Crystal; Symmetry; Case; measured; Method; Remark; Result
TiSnS4; -; nanosheet; -; PW91; -; near-Fermi-level density of states (DOS, window half-width ≈ 0.2 eV) 0.151 states/eV per atom
orthorhombic W2S3Se; Pmm2, no. 25; -; -; MACE-MPA-0+D3(BJ) (machine-learned potential); -; formation energy from the elements -0.85 eV/atom
germanium monoselenide; -; nanosheet, +0.8% biaxial strain in its plane; -; DFT-PBEsol; -; theoretical direct gap Eg,dir 0.954 eV
tetragonal NaBiO2; P4mm, no. 99; -; -; PBE+D3(BJ); -; "density 7.208 g/cc; mean nearest-neighbour distance 2.248 Å; lattice parameter a 4.121 Å; unit-cell edge length c 3.580 Å; average Na-site bond length (4 nearest neighbors) 2.283 Å"
zinc-blende SiGe; F-43m; -; -; DFT-PBEsol; -; energy relative to the Pmma phase 8.22 meV per atom
ScLuSi2O7; C2; -; -; DFT-PBE; -; hole effective mass (harmonic mean over directions) 3.123 mₑ
orthorhombic TiTaC2; Pmmn, no. 59; +2.4% uniaxial strain along [100]; -; r2SCAN+SOC; -; mean atomic volume 10.8 Å³ per atom
PX-phase lead titanium oxide; -; +3% biaxial strain in the (001) plane; -; DFT-PBEsol; -; electron band mass 1.06 mₑ
hexagonal NiFe; P-6m2, no. 187; -; NiFe (P4/mmm): volume 11.49 Å³/atom (diffraction); WC; -; mean atomic volume 10.8 Å³ per atom
trigonal H2CdO2; P-3m1, no. 164; -0.5% uniaxial strain along [0001]; unstrained H2CdO2 (P-3m1): refractive index 1.802 (at 589 nm, in the basal plane); PBE+D3(BJ); -; "lowest q = 0 optical phonon frequency ν_opt (minus sign if imaginary) 233.2 cm^-1; mean high-frequency relative permittivity 3.543; polarization-averaged long-wavelength refractive index 1.882; optical anisotropy Δn (ne − no) -0.209"
Sr2ZrSnO6; C2/m; -; -; r2SCAN+rVV10; -; electron band mass 0.50 mₑ
tetragonal SnSi2Ge3; I-4m2, no. 119; -; -; DFT (LDA); -; "elastic tensor component C44 57.89 GPa; Poisson's ratio (Voigt–Reuss–Hill average) 0.235; HV (empirical estimate) 7.257 GPa; polycrystalline longitudinal elastic wave velocity vl 5.412 km s⁻¹; aggregate shear-wave velocity VS 3.187 km s⁻¹; Debye temperature from elastic wave velocities 369.9 K"
rhombohedral tribarium tungstate; R-3, no. 148; +1.6% biaxial strain in the (0001) plane; -; PBE0@PBE; -; theoretical direct gap Eg,dir 5.379 eV
rhombohedral CoIrGe2Si2; R-3m, no. 166; -; -; SevenNet-l3i5 (machine-learned potential); -; formation energy from the elements -0.30 eV/atom
Sc3TiAl2O9; P4/mmm; -; -; DFT-PBEsol; doubtful; near-Fermi-level density of states (DOS, window half-width ≈ 0.4 eV) 0.217 states/eV per atom
Ba2HfO4; I4/mmm; -3% uniaxial strain along [001]; -; PET-OMat-S (machine-learned potential); -; mean atomic volume 16.8 Å³ per atom